CaLiN [P42/mmc] by HLE16 -> average high-frequency dielectric constant 4.949, polarization-averaged long-wavelength refractive index 2.225, birefringence Δn (ne − no) 0.159
Al2Co3Fe [P4/mmm] by r2SCAN+rVV10 -> mean density of states in a window of roughly ±0.4 eV centred on EF 0.277 states/eV per atom, electron spin polarization in an energy window around EF 17.89 %, highest spin moment of any atom 3.040 μB
beta-Li3Sb, +3% biaxial strain parallel to (001), zero out-of-plane strain by GW (G0W0@PBE) -> computed band-gap energy 1.26 eV; vs observed: unstrained Li3Sb (β, Fm-3m): band gap 1.25 eV
AgHfZn2 [F-43m] by r2SCAN -> mean density of states in a window of roughly ±0.2 eV centred on EF 0.328 states/eV per atom, average vF 7.346 10⁵ m/s, directionally averaged bare plasma frequency 5.521 eV, bulk resistivity × MFP, directional mean 12.55 10⁻¹⁶ Ω m²
AlCoNiRu [Pmmm] by PBEsol -> calculated density 8.523 g cm⁻³, average nearest-neighbor distance 2.490 Å, unit-cell parameter a 3.014 Å, cell parameter along the b axis 3.964 Å, cell length c 4.006 Å, mean bond length between the Ru site and its 12 nearest neighbours 2.605 Å
Pt2SrTi2 [I4/mmm], lattice parameters set to SrZr2Pt2 values by r2SCAN -> computed band-gap energy 0.00 eV
cubic S2Ti [Fd-3m], -2.25% (110) biaxial strain by LDA -> computed band-gap energy 0.00 eV; vs observed: S2Ti (P-3m1): band gap 0.3 eV (give or take 0.1, an indirect gap, at an unstated temperature, by angle-resolved photoemission, on a nearly stoichiometric sample)
NaSe2Tl [R3m] by PBEsol (remark: without LO-TO splitting) -> top zone-centre optical mode 164 cm⁻¹
AsIrTe [Pmn21], +2% (100) biaxial strain by r2SCAN (remark: without LO-TO splitting) -> top zone-centre optical mode 253 cm⁻¹
Ba2Mg2SeTe3 [Pm] by LDA -> volume 30.7 Å³/atom
GaI5Na4 [C2/m] by r2SCAN -> average high-frequency dielectric constant 3.758, polarization-averaged long-wavelength refractive index 1.939
AsMgZr3 [Pm-3m] by MS-PBEl -> mean density of states in a window of roughly ±0.2 eV centred on EF 0.725 states/eV per atom
Al4As4CdO4Zn3 [P1] by BLYP -> harmonic mean of the directional hole effective masses 0.653 m₀
Ca2LaO6Ta [R-3] by CAM-B3LYP -> frequency of the lowest Γ-point optical mode (negative values denote imaginary frequencies) 127.7 cm⁻¹
ZrPt3Si2 [P6/mmm] by HISS -> frequency of the lowest Γ-point optical mode (negative values denote imaginary frequencies) -83.87 cm⁻¹
AgNCO [Cmcm] by vdW-DF2 (remark: doubtful: it relaxed to a cell whose proportions differ from the given one's by over 8%) -> formation energy per atom 0.20 eV atom⁻¹
Br6CsIn2Y [R3] by PBEsol -> harmonic mean of the directional hole effective masses 0.848 m₀, Hill shear modulus 1.95 GPa, E_Hill 5.57 GPa, C11 17.67 GPa, C12 15.95 GPa, C13 10.35 GPa
BaCaO4Pd [P2/m] by HSE06 -> calculated density 5.015 g cm⁻³, average nearest-neighbor distance 2.167 Å, unit-cell parameter a 5.713 Å, cell parameter along the b axis 3.267 Å, cell length c 6.388 Å, β (conventional cell) 105.0 °
Mg3Se2Te3Zn2 [R3m] by r2SCAN -> frequency of the lowest Γ-point optical mode (negative values denote imaginary frequencies) 28.94 cm⁻¹, average high-frequency dielectric constant 5.695, polarization-averaged long-wavelength refractive index 2.386
C3Ga2ScZr6 [C2/m] by MACE-MPA-0 (machine-learned potential) -> formation energy per atom -0.63 eV atom⁻¹
B2F8Mg [C2/m] by PET-MAD-S 1.6+D3(BJ) (machine-learned potential) -> formation energy per atom -3.32 eV atom⁻¹
Br4I2NbO2Ta [Cm], +1.6% strain applied along the [001] axis by r2SCAN+D3(BJ) -> frequency of the lowest Γ-point optical mode (negative values denote imaginary frequencies) -121.4 cm⁻¹
Cd6Co2Ni3Rh [Immm], lattice parameters set to Co2RhNi3Zn6 values by r2SCAN -> mean density of states in a window of roughly ±0.4 eV centred on EF 0.575 states/eV per atom
BaO3Sn2 [Imma] by PBEsol -> harmonic mean of the directional hole effective masses 0.342 m₀
AlInO2 [Cm] by evGW0@r2SCAN -> computed Eg (direct) 1.652 eV
alpha-Pt2Si, [110]–[001] shear strain: +3.6% by r2SCAN+SOC -> mean density of states in a window of roughly ±0.2 eV centred on EF 0.256 states/eV per atom, average vF 9.666 10⁵ m/s, elastic strain energy 3.847 meV per atom, shearing stress 2.282 GPa
AgCuGa2Se4 [I-4], at 6 gigapascals by HISS -> computed Eg (direct) 2.179 eV
GaIrRhTi [I-4m2] by PBEsol (remark: without LO-TO splitting) -> top zone-centre optical mode 260 cm⁻¹
SZn [R3m], +4.5% (0001) biaxial strain by Stillinger-Weber (force field) -> frequency of the lowest Γ-point optical mode (negative values denote imaginary frequencies) 62.98 cm⁻¹
GaSb, at 3 gigapascals by PET-OMAD-S (machine-learned potential) -> Hill shear modulus 26.16 GPa, E_Hill 68.85 GPa, C11 84.30 GPa, C12 51.42 GPa, C44 35.71 GPa, Poisson's ratio (Voigt–Reuss–Hill average) 0.316; vs observed: GaSb (F-43m) at ambient pressure: shear modulus 34 GPa (polycrystal, 298 K), C12 40.4 GPa (single crystal, 298 K, adiabatic), C44 43 GPa; GaSb (cubic, F-43m) at ambient pressure: Young's modulus 76 GPa (298 K); GaSb (sphalerite, F-43m) at ambient pressure: Poisson's ratio 0.3; GaSb (zincblende, F-43m) at ambient pressure: C11 88.42 GPa (298 K)
AlO2Pd [R-3m] by HSE06 -> mean density of states in a window of roughly ±0.2 eV centred on EF 0.075 states/eV per atom
4H-Cu [P63/mmc] by PET-MAD-S 1.6 (machine-learned potential) -> frequency of the lowest Γ-point optical mode (negative values denote imaginary frequencies) 73.81 cm⁻¹